DFT results

GeSi2 (P3m1), uniaxial [0001] strain of +2% by r²SCAN -> volume 21.2 Å³/atom
AlSb (aluminum antimonide) (I-4m2) by r²SCAN -> volume 23.2 Å³/atom; vs measured: AlSb (F-43m): volume 28.86 Å³/atom (diffraction)
Sn3GeS4 (Cm) by rev-vdW-DF2 -> volume 24.5 Å³/atom
SiGe (P-3m1) by Tersoff (force field) -> volume 21.3 Å³/atom
Rh2O3 (R-3c) by PBEsol -> volume 10.6 Å³/atom
MgSiO3 (Cm), at 2.5 GPa by rigid-ion Morse (force field) -> volume 9.9 Å³/atom; vs measured: MgSiO3 (Pbca) at ambient pressure: volume 10.41 Å³/atom (diffraction)
IrPb intermetallic (Pm-3m) by PET-OMAD-S (machine-learned potential) -> volume 18.8 Å³/atom; vs measured: IrPb (P63/mmc): volume 19.21 Å³/atom (diffraction)
ZnPtO3 (Cmcm), at 2 GPa by SevenNet-l3i5 (machine-learned potential) -> volume 10.6 Å³/atom
WMoAl10 intermetallic (P312), 8 GPa by LDA -> volume 14.1 Å³/atom
ScSnGeSbSe5 (P3m1) by rVV10 -> volume 26.2 Å³/atom
MnFePd6 (Fm-3m), +3% biaxial strain in the (001) plane by PBEsol -> volume 14.5 Å³/atom
BaCrSb2 (barium chromium antimonide) (I4/mmm), uniaxial [001] strain of -0.8% by PBEsol -> volume 28.7 Å³/atom
NdNi3Sn9 (R32) by PBE -> volume 23.6 Å³/atom
RuFe5Pt2 intermetallic (Cmmm) by PBE -> volume 13.1 Å³/atom
La2FeAlO6 (lanthanum iron aluminum oxide) (R-3), uniaxial [0001] strain of -3% by PBEsol -> volume 10.7 Å³/atom
PdPtSe2 (palladium platinum selenide) (R3m) by optB88-vdW -> volume 20.6 Å³/atom